Calculated properties

Within PBE, Al$_5$GaAs$_4$Sb$_2$ [P1] ((100)-plane biaxial strain: +2%, cell clamped out of plane) is found to have an elastic strain energy of 8.720 meV/atom and a mean in-plane stress (negative in compression) of 2.644 GPa.
Within PBEsol, CuO [P6$_3$mc] is found to have a formation energy of -0.44 eV/atom. Experimentally, CuO (C2/c) has a formation enthalpy of -38.5 kcal/mol (291 K).
hcp Ru [P63/mmc] (-1.5% biaxial strain in the (10-10) plane) was studied in GFN1-xTB (tight binding), where its average volume per atom equals 13.7 Å³/atom. Experiment gives unstrained Ru (P63/mmc) a volume of 13.57 Å³/atom (diffraction).
Within PET-OMat-S (machine-learned potential), HfZrN [Pm] ((001)-plane biaxial strain: +1.5%, cell clamped out of plane) is found to have an elastic strain energy of 8.899 meV/atom and a mean in-plane stress (negative in compression) of 5.817 GPa.
Within PET-OMat-S (machine-learned potential), ZnS [P63/mmc] is found to have an energy relative to the P63mc (form 1) phase of 343.6 meV/atom.
A free-standing 2D crystal of HgBr$_2$ was studied in r²SCAN (remark: doubtful), where its hole eff. mass (directional harmonic avg.) equals 1.135 m0.
Within revPBE, ZrTi$_3$O$_8$ [C222] (uniaxial strain ∥ [001]: -3%) is found to have a theoretical direct band gap of 2.407 eV.
Within SevenNet-l3i5 (machine-learned potential), alpha-NaFeO2-type KBiS$_2$ is found to have a lowest zone-centre optic mode frequency (negative when imaginary) of 63.19 cm-1.
Within PBE, B2 AgCl (remark: doubtful: it includes the strain energy of another functional's geometry) is found to have a relative energy (rocksalt phase = 0) of 139.7 meV/atom.
Fe$_3$Co$_3$Pd$_2$Ni$_4$ [Cm] (uniaxial strain ∥ [100]: +2.4%) was studied in PBEsol, where its longest Ni–neighbour distance in the first coordination sphere equals 2.625 Å and its average lateral strain equals -0.723 %.
Within HSE06@PBE, SrTaNO2 [Pmc21] is found to have a theoretical direct band gap of 2.434 eV. Experiment gives SrTaNO2 (perovskite, I4/mcm) an optical gap of 2.1 eV (powder, from absorption onset wavelength, diffuse reflectance).
Within LDA, Ge$_4$SSe$_3$ [Pm] (uniaxial strain ∥ [001]: +1%) is found to have an electron effective mass m* of 0.23 m0.
Within r²SCAN, TaNb6N7 [R-3] (at 3 GPa) is found to have a ΔV/V$_0$ of -0.945 %.
Within r²SCAN, FeCoPtNi [Pmmm] is found to have a N(E) within ~0.2 eV of E$_F$ of 0.465 states/eV per atom, a spin polarisation of the electronic states near the Fermi level of -37.14 % and a largest on-site spin moment of 3.132 Bohr magnetons.
Within PBE+D3(BJ), FeNbAs2Cl2 [P-6m2] (spins ferromagnetic) is found to have a formation energy of -0.48 eV/atom.
Within WC, Nb2CN [Fd-3m] (remark: doubtful: it includes the strain energy of another functional's geometry) is found to have a total energy with respect to the R-3m-ordered phase of 3.869 meV/atom.
Within rev-vdW-DF2, SnSi2C3 [P3m1] is found to have a N(E) within ~0.2 eV of E$_F$ of 0.311 states/eV per atom.
Within HSE06, cubic TiO$_2$ [Fm-3m] is found to have a theoretical direct band gap of 3.367 eV. Experiment gives TiO2 (anatase, I41/amd) a smallest direct gap of 3.5 eV.
MgLu [Pm-3m] was studied in r²SCAN, where its average volume per atom equals 25.7 Å³/atom. As measured, it has a volume of 25.89 Å³/atom (diffraction).
AlB3N4 [Pm] (+1% uniaxial strain along [100]) was studied in GLLB-SC, where its theoretical electronic band gap equals 5.23 eV.
Within LDA, InGa$_4$AlN$_6$ [Cm] (uniaxial strain ∥ [100]: -1%) is found to have a longest In–neighbour distance in the first coordination sphere of 2.101 Å and an average lateral strain of 0.278 %.
Ga$_2$ScAlO$_6$ [P4/mmm] was studied in PBE, where its average volume per atom equals 11.8 Å³/atom.
Within PBEsol, Zn$_5$S$_4$Se [R3m] is found to have a formation energy of -0.78 eV/atom.
delta-TiCu [P4/mmm] (uniaxial [100] strain of +3.6%, laterally clamped) was studied in PBEsol, where its lowest zone-centre optic mode frequency (negative when imaginary) equals 192.0 cm-1.